LuOF [P21/c] was studied in DFT-PBEsol, where its average ε∞ equals 3.367 and its directionally averaged long-wavelength refractive index equals 1.835.
Cu3Au-type NbIr3 (uniaxial strain ε = +3% along [111]) was studied in optB88-vdW, where its cell volume per atom equals 15.4 A^3/atom. In the lab, unstrained NbIr3 (Pm-3m) shows a volume of 14.75 Å³/atom (diffraction).
Within DFT-r2SCAN, Na2In3Br5 [C2/m] is found to have a mean distance between the indium site and the 6 closest atoms of 3.307 Å.
tetragonal LiBrF4 [#82] was studied in DFT (LDA), where its electron effective mass m* equals 2.30 m0.